DFT results

Task: estimate the HISS result for Pb5Se4Te [C2/m] (-0.75% uniaxial strain along [001]).
Answer: volume 30.0 Å³/atom

Q: What does PBEsol0 give for Tl2Ga2S2TeSe [Pm]?
A: The volume is 25.1 Å³/atom.

Q: What does r2SCAN give for Au3Ag [Pmm2]?
A: The volume is 17.5 Å³/atom.

Q: What does LDA give for Al2GaB2P5 [Cm]?
A: The volume is 16.1 Å³/atom.

Q: What does PBEsol give for BeCd2S2Se [Imm2]?
A: The volume is 21.8 Å³/atom.

Q: What does PBEsol give for Hf2S [P63/mmc] (+2.4% biaxial strain in the (10-10) plane)?
A: The volume is 19.4 Å³/atom.

Task: estimate the r2SCAN+D4 result for AgZn2GaSe4 [I-42m] (uniaxially strained by +1.2% along [110]).
Answer: volume 23.6 Å³/atom

In the lab, FeAsS (P21/c) at ambient pressure shows a volume of 14.62 Å³/atom (diffraction).
Task: estimate the r2SCAN result for arsenopyrite (FeAsS) (P = 1.5 GPa).
Answer: volume 14.1 Å³/atom

Task: estimate the LDA result for TiZr2Zn3 [P4/mmm].
Answer: volume 16.2 Å³/atom

Task: estimate the MACE-MPA-0+D3(BJ) (machine-learned potential) result for N2S3O [Cc] (P = 4 GPa) (remark: doubtful: it relaxed to a cell whose proportions differ from the given one's by over 8%).
Answer: volume 15.6 Å³/atom

Task: estimate the PBEsol result for TiNb2 [Fd-3m].
Answer: volume 18.2 Å³/atom

Q: What does PBEsol give for KF2 [R-3m]?
A: The volume is 20.8 Å³/atom.

Task: estimate the MACE-MPA-0 (machine-learned potential) result for TaNbCo2Si2 [P-4m2] (-0.75% biaxial strain in the (001) plane).
Answer: volume 15.1 Å³/atom

Q: What does r2SCAN give for LaMgPd2Zn [I-4m2]?
A: The volume is 20.3 Å³/atom.

Task: estimate the PET-OMat-S (machine-learned potential) result for BeZnTe2 [P-4m2].
Answer: volume 26.0 Å³/atom

Q: What does PBEsol give for Nb2IrPt5 [I4/mmm]?
A: The volume is 15.3 Å³/atom.